Calculated properties

| crystal | symmetry | case | theory | remark | result | measured |
|---|---|---|---|---|---|---|
| cesium rubidium indium fluoride (Cs2RbInF6) | R-3, No. 148 | - | DFT-HSE06 | - | calculated band gap 7.63 eV | - |
| vanadium rhenium copper arsenide (V2ReCuAs2) | Imma, No. 74 | - | DFT-PBEsol | - | density of states within about 0.4 eV of the Fermi level 0.538 states/eV per atom; highest zone-centre vibration of the computed cell 331.1 cm⁻¹ | - |
| WRuCu2 intermetallic | Amm2, No. 38 | - | DFT-PBEsol | - | formation energy 0.22 eV per atom | - |
| full-Heusler LuPd2Sn | - | +0.75% shear strain between [001] and [110] | DFT-PBEsol | without LO-TO splitting | highest zone-center phonon 140 cm⁻¹ | - |
| palladium selenide (Pd3Se2) | R32, No. 155 | at 5 GPa | MGGAC | - | density of states within about 0.2 eV of the Fermi level 0.358 states/eV per atom | - |
| molybdenum titanium telluride (Mo2TiTe6) | C2/m, No. 12 | - | revTPSS | doubtful: it includes the strain energy of another functional's geometry | formation energy -0.38 eV per atom | - |
| silver copper aluminum selenide (AgCuAl2Se4) | I-42m, No. 121 | - | vdW-DF-cx | - | calculated smallest direct gap 0.708 eV | - |
| VB3 | R-3m | on the lattice of WB3 | DFT-PBEsol | without LO-TO splitting | highest zone-center phonon 909 cm⁻¹ | - |
| Co4Ti3Al intermetallic | Im-3m, No. 229 | - | vdW-DF-cx | - | volume 12.4 Å³ per atom | - |
| NaLaGeO4 | P4/nmm, No. 129 | - | DFT-HSE06 | - | calculated band gap 3.32 eV | - |
| indium aluminum gallium nitride (In2AlGa3N6) | P1, No. 1 | - | GFN1-xTB (tight binding) | - | volume 14.0 Å³ per atom | - |
| SnTiSSe3 | P3m1, No. 156 | - | DFT (LDA) | doubtful: it includes the strain energy of another functional's geometry | formation energy -0.74 eV per atom | - |
| Ti2MnTl | P4/mmm | - | DFT-HSE06 | doubtful: it relaxed to a cell whose proportions differ from the given one's by over 8% | volume 16.1 Å³ per atom | - |
| CdGa4Sb4Te | R3m, No. 160 | - | r2SCAN+D3(BJ)-ATM | - | calculated smallest direct gap 0.402 eV | CdGa4Sb4Te (alloy, F-43m): band gap = 0.8 eV (300 K, handbook value) |
| titanium indium carbide (Ti3InC) | Cmmm, No. 65 | - | r2SCAN+D3(BJ) | - | density of states within about 0.2 eV of the Fermi level 0.531 states/eV per atom | - |
| Cd5STe2Se2 | P1, No. 1 | - | DFT-PBEsol | - | electron effective mass 0.06 electron masses | - |